Calculated properties

We ran TM on TiFe4Ir [F-43m] (spins parallel) and found that its net magnetic moment μ is 1.3 Bohr magnetons per atom.

When LiNaPb2Cl6 [R3] (R3 configuration, 12% heteroatomic pairs) is calculated with PBE0, the calculated band gap is 5.1 eV.

When Ti6CoAu [I4/mmm] is calculated with r2SCAN+rVV10, the mean density of states in a window of roughly ±0.2 eV centred on EF is 1.096 states/eV per atom.

We ran DFT (PBEsol) on KInSe2 [R-3m] and found that its lowest ω_opt(Γ) (< 0 if imaginary) is 89.88 cm^-1.

When CrFeCo4Al2 [R-3m] is calculated with DFT (r2SCAN), the net magnetic moment μ is 1.0 Bohr magnetons per atom.

We ran DFT (r2SCAN) on Rb2Ag2HfTe4 [C2/m] and found that its atomic volume is 32 Å3/atom.

When BeCu2PbSe4 [Ama2] is calculated with DFT (PBEsol), the mean density of states in a window of roughly ±0.4 eV centred on EF is 0.407 states/eV per atom.

We ran PET-OMat-S (machine-learned potential) on stannite Cu2CdSnS4 and found that its formation energy per atom is -0.4 eV atom⁻¹.

We ran SevenNet-l3i5 (machine-learned potential) on VCrPt6 [P4/mmm] and found that its atomic volume is 15 Å3/atom.

When BaCaAl4Se4Te4 [C222] is calculated with hybrid DFT (HSE06), the calculated smallest direct gap is 3.337 eV and the median optical excitation energy is 6.020 eV.

When Sn2H2Cl4 [P21/c] (under an applied pressure of 1 GPa) is calculated with r2SCAN+rVV10, the atomic volume is 23 Å3/atom.

When Cd4SSeTe2 [Cmmm] is calculated with r2SCAN-L (remark: doubtful: it includes the strain energy of another functional's geometry), the formation energy per atom is -0.5 eV atom⁻¹.

We ran DFT (r2SCAN) on Mo12IrPt3 [Fm-3] and found that its atomic volume is 15 Å3/atom.

When Ni2Ag3 [I4/mmm] is calculated with DFT (PBEsol), the mean density of states in a window of roughly ±0.2 eV centred on EF is 0.842 states/eV per atom, the spin polarization near the Fermi level is -56.05 %, the VRH shear modulus G is 40.91 GPa, the Hill-averaged Young's modulus is 112.1 GPa, the largest single-site spin moment (m_max) is 0.503 Bohr magnetons and the Voigt-Reuss-Hill Poisson ratio ν_VRH is 0.370.

We ran PET-MAD-S 1.6 (machine-learned potential) on Ge7SiC4 [P3m1] and found that its bulk modulus K is 109 GPa.

When MgPb3SnTe5 [R-3m] (R3m configuration, 14% heteroatomic pairs) is calculated with MACE-MPA-0 (machine-learned potential), the bulk modulus K is 39 GPa.

We ran DFT (PBEsol) on NbPd2 [Immm] (biaxially strained by +1.2% in the (001) plane) and found that its mean density of states in a window of roughly ±0.2 eV centred on EF is 0.626 states/eV per atom, its mean Fermi speed is 5.399 10⁵ m/s, its total energy per atom referenced to zero strain is 5.397 meV atom⁻¹ and its average of the two in-plane principal stresses (tension taken as positive) is 4.619 GPa.

When D019 MoCo3 [P63/mmc] is calculated with EAM (force field), the atomic volume is 12 Å3/atom. Measurements on MoCo3 (P63/mmc) find a volume of 11.69 Å³/atom (diffraction).

We ran DFT (PBEsol) on Co4SiGe [Pmc21] and found that its net magnetic moment μ is 0.2 Bohr magnetons per atom.

We ran hybrid DFT (HSE06) on Sn3Se2Te [Cmc21] and found that its calculated band gap is 0.5 eV.

We ran DFT (r2SCAN) on Zr4NiGaN2 [P-6m2] (-0.75% biaxial strain in the (0001) plane) and found that its out-of-plane strain ε⊥ for the (0001) orientation is 0.787 %.

When CdGa2O4 [R3m] is calculated with DFT (PBEsol), the atomic volume is 11 Å3/atom.

We ran DFT (PBEsol) on CoNi2Ag3Sn6 [Pm] and found that its calculated band gap is 0.0 eV.

We ran HSE06+D3(BJ) on TeSe3O8 [Pm] (uniaxial strain ε = +1% along [010]) and found that its calculated band gap is 4.8 eV.